1. Zn3GeTe2F6 (C2): LDA (remark: doubtful: it includes the strain energy of another functional's geometry) ΔH_f -1.79 eV atom⁻¹
2. hexagonal Al3NiSc3Si2 (P-62m): LDA (remark: doubtful: it includes the strain energy of another functional's geometry) ΔH_f -0.79 eV atom⁻¹
3. tetragonal Cd4O2SSe (I-4): MACE-MPA-0 (machine-learned potential) ΔH_f -0.86 eV atom⁻¹
4. hexagonal AuInZr (P-62m): GGA-PBEsol ΔH_f -0.48 eV atom⁻¹
5. In3Ga3PSb5 (Cm): GGA-PBEsol ΔH_f -0.11 eV atom⁻¹
6. monoclinic ordered InSn0.5Ge0.5Te2 (P2/m): GGA-PBEsol ΔH_f -0.22 eV atom⁻¹
7. tetragonal Al2CSc4SiZr2 (I4/mmm): GAM ΔH_f -0.04 eV atom⁻¹
8. Au2GeBi2 (P-1): GGA-PBEsol ΔH_f 0.00 eV atom⁻¹
9. triclinic InPS3Se (P1): rSCAN (remark: doubtful: it includes the strain energy of another functional's geometry) ΔH_f -0.46 eV atom⁻¹
10. lithium niobate-type magnesium titanium trioxide: SevenNet-0+D3(BJ) (machine-learned potential) ΔH_f -3.04 eV atom⁻¹; vs experiment: MgTiO3 (R-3): formation enthalpy = -1570 kJ/mol (298 K, Kubaschewski's thermochemical tables)
11. monoclinic ordered Cd0.75Zn0.25Te0.5Se0.5 (C2): optB88-vdW (remark: doubtful: it includes the strain energy of another functional's geometry) ΔH_f -0.50 eV atom⁻¹
12. orthorhombic Co3Mn2Si (Cmmm): PET-OMat-S (machine-learned potential) ΔH_f -0.30 eV atom⁻¹
13. Li3Ba2TaN4 (C2/c): MS0 (remark: doubtful: it includes the strain energy of another functional's geometry) ΔH_f -0.96 eV atom⁻¹
14. monoclinic digallium tetraiodide (C2): HSE06 ΔH_f -0.62 eV atom⁻¹
15. AgInSeSO8 (Cm): MS2 (remark: doubtful: it includes the strain energy of another functional's geometry) ΔH_f -0.99 eV atom⁻¹
16. monoclinic ordered Hf0.5Ti0.5Ni (P2_1/m): MACE-MPA-0 (machine-learned potential) ΔH_f -0.45 eV atom⁻¹